Calculated properties

1. La$_{6}$InPb$_{3}$ (Pmm2): PET-MAD-S 1.6 (machine-learned potential) bulk modulus 43 GPa
2. TaAs$_{2}$ (P6$_{4}$22): DFT-PBEsol density of states within about 0.2 eV of the Fermi level 0.537 states/eV per atom, shear modulus (Hill average) 56.34 GPa, Young's modulus (Hill average) 151.2 GPa, elastic constant C11 284.2 GPa, elastic constant C12 75.14 GPa, elastic constant C13 130.9 GPa
3. CuGa$_{2}$Te$_{4}$ (P-42m): DFT-PBEsol bulk modulus 39 GPa
4. Zr2SSeTe2 (P3m1, no. 156), +0.5% [11-20] uniaxial strain: rVV10 density of states within about 0.2 eV of the Fermi level 0.232 states/eV per atom, energy relative to the unstrained cell 0.151 meV/atom, uniaxial stress, positive in tension 0.377 GPa
5. TaRuGe (P-6m2): SG4 volume 15.1 Å³ per atom
6. CdZn3S4 (Amm2), +1.6% biaxial strain in the (001) plane: DFT-HSE06 calculated band gap 2.81 eV; vs experiment: Cd0.25Zn0.75S (alloy, P63mc): band gap 3.2 eV (film, optical absorption)
7. SrAg$_{2}$GaAl (Imm2): PET-OMAD-S (machine-learned potential) (remark: doubtful: it relaxed to a cell whose proportions differ from the given one's by over 8%) volume 21.3 Å³ per atom
8. Hg$_{2}$Mg$_{2}$Se$_{3}$Te (P-4m2): DFT (LDA) calculated band gap 0.19 eV
9. TiPtSi (P-62m): AM05 formation energy -1.05 eV per atom
10. Ba$_{6}$NaCd$_{2}$In$_{3}$ (Immm), biaxially strained by +2% in the (010) plane: WC density of states within about 0.4 eV of the Fermi level 0.851 states/eV per atom
11. LiMn$_{3}$S$_{4}$F$_{2}$ (P-3m1), uniaxial strain ε = -2% along [11-20]: PBEsol+SOC density of states within about 0.2 eV of the Fermi level 0.378 states/eV per atom, largest spin moment on one atom 4.140 μB, largest orbital moment on one atom, in size 0.002 μB
12. Ba$_{2}$Zn$_{2}$AsSbF$_{2}$ (P4mm), -1.5% strain along [100], no Poisson relaxation: PET-MAD-S 1.6 (machine-learned potential) lowest optical phonon at the zone centre (negative if imaginary) 65.91 cm⁻¹
13. Sn$_{4}$Se$_{5}$S$_{3}$ (Cm): rev-vdW-DF2 volume 25.7 Å³ per atom
14. AgSO$_{3}$ (P2$_{1}$/m): HSEsol (remark: doubtful: this method may have relaxed the cell to another structure than the given one; without LO-TO splitting) highest zone-center phonon 1133 cm⁻¹
15. HfSn$_{3}$O$_{8}$ (P-4m2): optB88-vdW volume 14.3 Å³ per atom
16. Al6MoWCo4 (I4/mmm): PET-OMat-S (machine-learned potential) elastic constant C44 129.6 GPa, Poisson's ratio (Hill average) 0.296, longitudinal speed of sound in a polycrystal 6.373 km/s, transverse speed of sound in a polycrystal 3.427 km/s, elastic Debye temperature 486.4 K
17. BaSr$_{3}$Ti$_{4}$O$_{12}$ (P4/mmm): rigid-ion Morse (force field) volume 12.3 Å³ per atom
18. InAl$_{2}$Sb$_{3}$ (I-4m2): DFT-PBEsol shear modulus (Hill average) 25.84 GPa, Young's modulus (Hill average) 66.12 GPa, elastic constant C11 89.77 GPa, elastic constant C12 22.71 GPa, elastic constant C13 38.18 GPa
19. CsRbV$_{2}$N$_{4}$ (F-43m): SCAN formation energy -0.97 eV per atom
20. Al$_{3}$B$_{2}$As$_{5}$ (R3m): vdW-DF2 calculated band gap 0.68 eV
21. LiZn$_{2}$AlO$_{4}$ (I-42m): PET-MAD-S 1.6 (machine-learned potential) elastic constant C44 82.67 GPa, Poisson's ratio (Hill average) 0.322, longitudinal speed of sound in a polycrystal 6.609 km/s, transverse speed of sound in a polycrystal 3.389 km/s, elastic Debye temperature 509.5 K
22. Au$_{3}$Ag (I4/mmm): HISS density of states within about 0.2 eV of the Fermi level 0.215 states/eV per atom, mean Fermi velocity 15.56 10⁵ m/s
23. Hf2NbRh6Zn3 (Immm): DFT-HSE06 density of states within about 0.4 eV of the Fermi level 0.307 states/eV per atom
24. Y3Zn (P4/mmm): DFT-HSE06 volume 28.8 Å³ per atom
25. SrTaIr (P4/nmm): DFT-HSE06 lowest optical phonon at the zone centre (negative if imaginary) 79.13 cm⁻¹
26. Cs3TlF4 (R3m): PBEsol+D3(BJ) volume 24.5 Å³ per atom
27. LaIrP (I4$_{1}$md): DFT-HSE06 volume 20.4 Å³ per atom
28. Bi$_{3}$ScS$_{3}$Te$_{3}$ (Pm): rVV10 (remark: doubtful) electron effective mass 0.31 electron masses
29. Ba$_{2}$Ni$_{3}$S$_{5}$ (Cmmm): DFT-r2SCAN density 4.316 g/cm³, mean distance to the nearest neighbour 2.395 Å, lattice constant a 4.477 Å, lattice constant b 23.95 Å, lattice constant c 4.385 Å, mean distance from the Ni site to its 4 nearest neighbours 2.279 Å
30. InGaS$_{2}$ (R3m), uniaxial strain ε = -0.5% along [0001]: HSE06+D3(BJ) (remark: without LO-TO splitting) highest zone-center phonon 350 cm⁻¹
31. Hg$_{2}$Zn$_{3}$S$_{4}$Se (Imm2): DFT-PBEsol bulk modulus 68 GPa
32. YZnGa (P63mc), at 12 GPa: DFT-r2SCAN density of states within about 0.2 eV of the Fermi level 0.122 states/eV per atom